K2Ag3Au3S4 in P-3m1, no. 164 by DFT (r2SCAN) -> volume 27.1 Å3/atom
BiNiO3 in R3c by r2SCAN+U -> largest local moment 1.41 Bohr magnetons, saturation magnetization 0.20 T, modulus of the electron spin polarization P(EF) 100 %, energy of the lowest non-ferromagnetic order relative to the ferromagnetic state 38 meV per magnetic atom [lab value: BiNiO3 (P-1): ordered moment 1.76 μB (for Ni, 5 K, neutron powder diffraction)]
CuPdPtS3 in Imm2, compare: mixture by DFT (PBE) -> equilibrium volume V0 (GGA-PBE) 18.72 Å3/atom, formation energy (DFT-PBE) -0.328 eV atom⁻¹
MnFeCoP in F-43m, no. 216 by DFT (r2SCAN) -> ΔEf -0.24 eV atom⁻¹
ordered CdCr2Se0.5S3.5 in R3m, no. 160 by DFT (r2SCAN) -> largest local moment 2.83 Bohr magnetons, saturation magnetization 0.50 T, energy of the lowest non-ferromagnetic order relative to the ferromagnetic state 14 meV per magnetic atom
Ca2Mn2NiSi3 in P4/nmm, no. 129 by DFT (r2SCAN) -> largest local moment 3.55 Bohr magnetons, saturation magnetization 0.00 T, modulus of the electron spin polarization P(EF) 0.0 %, energy of the lowest non-ferromagnetic order relative to the ferromagnetic state -220 meV per magnetic atom
SrCaS2 in R-3m by hybrid DFT (HSE06) -> computed energy gap 3.38 eV
ThPtSn in F-43m by hybrid DFT (HSE06) -> computed energy gap 1.08 eV
potassium orthostannate in P-1, no. 2 by DFT (PBE) -> D_calc 2.98 g/cm3, formation energy with respect to competing phases -111 meV/atom, crystal binding energy relative to isolated atoms 3.64 eV atom⁻¹ [lab value: density 3.12 g/cm³]
ScMgGa in P4/nmm, no. 129 by DFT (r2SCAN) -> D_calc 3.79 g/cm3, formation energy with respect to competing phases 86 meV/atom, crystal binding energy relative to isolated atoms 3.25 eV atom⁻¹, density of states at the Fermi level 0.57 per eV per atom
MnV4N5 in Cmcm, no. 63 by DFT (r2SCAN) -> ΔEf -1.15 eV atom⁻¹
W2Si in I4/mcm by DFT (r2SCAN) -> D_calc 15.20 g/cm3, formation energy with respect to competing phases 19 meV/atom, crystal binding energy relative to isolated atoms 7.00 eV atom⁻¹, density of states at the Fermi level 0.54 per eV per atom